Simulation summary

Crystal, Symmetry, System, expt., Method, Enthalpy of formation [eV per atom]
monoclinic NaCrGeS4, "Pm, no. 6", -, -, r²SCAN, -0.9
tetragonal LiAlH4, "I-4, no. 82", -, LiAlH4 (P21/c): formation enthalpy = -116.3 kJ/mol (298.15 K), r²SCAN, -0.2
orthorhombic MgBr2, "Pnma, no. 62", -, "MgBr2 (P-3m1): formation enthalpy = -524.2 kJ/mol, or -1.811 eV/atom (powder, 298 K, solution calorimetry)", r2SCAN+rVV10, -1.7
triclinic Li3Pd2Br7, "P-1, no. 2", NSP calculation, -, r2SCAN+rVV10, -1.0
orthorhombic SrCoO2, "Fmmm, no. 69", -, -, r²SCAN, -2.1
BiPt2Te3, P3m1, -, -, r²SCAN, -0.4
Rb2O2, Immm, -, formation enthalpy = -472 kJ/mol (298 K), r²SCAN, -1.1
orthorhombic KIBr2Cl2, "Fmmm, no. 69", -, -, r2SCAN+rVV10, -0.9
rhombohedral GaGe2As, "R3m, no. 160", -, -, r2SCAN+D4, -0.2
tetragonal Na2SrSbH, "P4/mbm, no. 127", -, -, r2SCAN+rVV10, -0.7
D023 MgAg3, "I4/mmm, no. 139", -, -, r²SCAN, -0.1
rhombohedral TiCrC2, "R-3m, no. 166", -, -, r²SCAN, -0.4
tetragonal Sc2Ir3AgCd2, "P4/mmm, no. 123", -, -, r²SCAN, -0.5
orthorhombic PrScO3, -, -, -, r²SCAN, -3.8
rhombohedral RaPb2As2, "R-3m, no. 166", -, -, r2SCAN+rVV10, -0.6
tetragonal SrMg3Tl, "P4/nmm, no. 129", -, -, r²SCAN, -0.2
Sr2Y3As3, I4/mmm, -, -, r2SCAN+rVV10, -1.3
monoclinic LiAsTe2, "Cc, no. 9", -, -, r²SCAN, -0.4
orthorhombic HfGeSi, "Cmcm, no. 63", -, -, r²SCAN, -0.5
TlVO2(TeO3), Cc, -, -, r²SCAN, -1.7
tetragonal MgHfCr4Ga2, "P4/mmm, no. 123", -, -, r2SCAN+rVV10, -0.1
rhombohedral KNaCu5P3, "R3m, no. 160", -, -, r2SCAN+rVV10, -0.3
BaSrNBr, R-3m, -, -, r2SCAN+rVV10, -1.5
rhombohedral MgB4O7, "R-3, no. 148", -, -, r2SCAN+rVV10, -2.7